Within r2SCAN, RbBr3 (rubidium tribromide) in P6222, hexagonal is found to have a calculated energy gap of 1.83 eV.
Within r2SCAN+rVV10, Cr3KCsS4 in P1, triclinic (remark: the magnetic order is undecided) is found to have a max. atomic moment of 3.14 Bohr magnetons, a magnetization of 0.00 T and an energy of the lowest non-ferromagnetic order relative to the ferromagnetic state of -214 meV per magnetic atom.
Within r2SCAN+U+rVV10, Fe3(HPO4)2(OH)5·2H2O in P1 is found to have an average volume per atom of 8.5 Å³/atom.
Within r2SCAN, W3O8Cl2 in P6mm, hexagonal is found to have a density of 4.16 g/cm^3, an E_compound − E_competing phases of 28 meV/atom and an E_coh of 5.87 eV atom⁻¹.
Within r2SCAN+rVV10 with independent particles and HSE06's gap, where absorption reaches 1 per μm, SnSc2Rb2Se5 in P21/m, monoclinic (gap: HSE06, wavelength: 589, thickness: 500) is found to have a photon energy at which the absorption coefficient reaches 1 μm⁻¹ of 1.70 eV.
Within a test of r2SCAN's magnetic order (no splitting calculated), MnNa2H2O in P21/c, monoclinic is found to have a mean AM spin splitting at the HSE06 level of 0.000 eV.
Within r2SCAN, K3NaCaAs2 in P-4m2 is found to have a calculated energy gap of 1.30 eV.
TlGeCl3 in R3m, rhombohedral was studied in HSE06, where its calculated smallest valence-to-conduction band separation at the same k-point equals 5.05 eV.
Al2BaKSi2 in P-3m1, trigonal was studied in r2SCAN, where its net spin moment equals 0.00 Bohr magnetons per atom.
MgFe2O4 (magnesium ferrite) in Imma, orthorhombic was studied in r2SCAN, where its max. atomic moment equals 3.79 Bohr magnetons, its magnetization equals 0.00 T and its energy of the lowest non-ferromagnetic order relative to the ferromagnetic state equals -315.9 meV per magnetic atom. When MgFe2O4 (spinel, Fd-3m) is measured, the ordered moment is 2.48 μB (for Fe, Fe3+ on octahedral B site, 14 mol% Mg on A sites, neutron diffraction) and the saturation magnetisation is 0.14 T.
CuAlSi2O6 in C2/c was studied in r2SCAN, where its calculated energy gap equals 1.96 eV.
Within r2SCAN, Cr5NaSe8 in C2/m, monoclinic is found to have a density of 5.05 g/cm^3, an E_compound − E_competing phases of 15 meV/atom and an E_coh of 3.66 eV atom⁻¹.
Within r2SCANh, chalcopyrite CuBSe2 is found to have a net spin moment of 0.00 Bohr magnetons per atom.
Within r2SCAN+U, VRuO2F6 in Pc, monoclinic is found to have an average volume per atom of 14.4 Å³/atom.
Cu2NiCo7 in R-3m, rhombohedral (double counting: fixed, kelvin: 600) was studied in PBEsol+DMFT at 600 K with a fixed double counting, where its magnetic-ion character at the poorer band edge in DMFT, set to 0 if gapless or if a wide band determines the gap equals 0.0 %.
Within r2SCAN, RhMg2 in I4/mmm, tetragonal is found to have a net spin moment of 0.00 Bohr magnetons per atom.
Within r2SCAN with independent particles and HSE06's gap, at 589 nm, LuLiOF2 in P21/c, monoclinic (gap: HSE06, wavelength: 589, thickness: 500) is found to have an index of refraction at λ = 589 nm (if hν is below the direct bandgap) of 1.67 and a Δn at 589 nm (for hν < direct E_g) of 0.045.
Within r2SCAN, EuZrP2O8 in C2/m, monoclinic is found to have a density of 4.31 g/cm^3, an E_compound − E_competing phases of 23 meV/atom and an E_coh of 6.14 eV atom⁻¹.
1T-Gd2CBr2 was studied in r2SCAN+rVV10 (remark: the magnetic order is undecided), where its max. atomic moment equals 6.95 Bohr magnetons, its magnetization equals 1.34 T and its energy of the lowest non-ferromagnetic order relative to the ferromagnetic state equals -0.3 meV per magnetic atom.
W3Hg5S6 in P31m, trigonal was studied in r2SCAN+rVV10, where its average volume per atom equals 22.3 Å³/atom.
MnNaF4 in P21/c, monoclinic was studied in r2SCAN+U+rVV10, where its average volume per atom equals 12.6 Å³/atom. Experiment gives it a volume of 12.81 Å³/atom (diffraction).
NiK2Rb2H4 in I4/mmm, tetragonal was studied in r2SCAN+rVV10, where its average volume per atom equals 22.0 Å³/atom.
Within r2SCAN, FeEu2H6 in Fm-3m, cubic is found to have a net spin moment of 1.56 Bohr magnetons per atom.
CdTlSbTe3 in Cc, monoclinic was studied in r2SCAN with spin-orbit coupling, where its valence-band-edge spin splitting calculated with r²SCAN equals 39 meV, its r²SCAN spin-splitting energy ΔE at the CBM equals 40 meV, its r²SCAN conduction-band-edge Rashba constant equals 0.50 eV Å, its uniaxial spin fraction at the CB edge (r2SCAN) equals 88 % and its overall weight of one spin axis in the CB-edge spin texture with the r2SCAN meta-GGA equals 54 %.
Within r2SCAN, GaMnBa in P4/nmm, tetragonal is found to have an E_form of -0.29 eV atom⁻¹.
In2HoSmO6 in Amm2, orthorhombic was studied in rev-vdW-DF2, where its average volume per atom equals 12.7 Å³/atom.
Within r2SCAN, W5Na4O16 in I4/mmm, tetragonal is found to have a calculated energy gap of 0.00 eV.
Within PBE, VZrSi in P4/nmm, tetragonal is found to have a modulus of rigidity (G) of 66 GPa and an elastic modulus (E) of 173 GPa.
Cs2LiAlF6 in R-3m was studied in r2SCAN, where its net spin moment equals 0.00 Bohr magnetons per atom.
Within r2SCAN, RhGdSb in Pnma, orthorhombic is found to have a net spin moment of 0.00 Bohr magnetons per atom.
Within r2SCAN+U, V2KO4 in Pnma, orthorhombic is found to have an E_form of -2.35 eV atom⁻¹.
Mn3YLa2P3O3 in P4/nmm, tetragonal was studied in PBEsol+DMFT at 600 K, where its relative spectral weight of the magnetic ions at the poorer edge of that gap equals 39 %.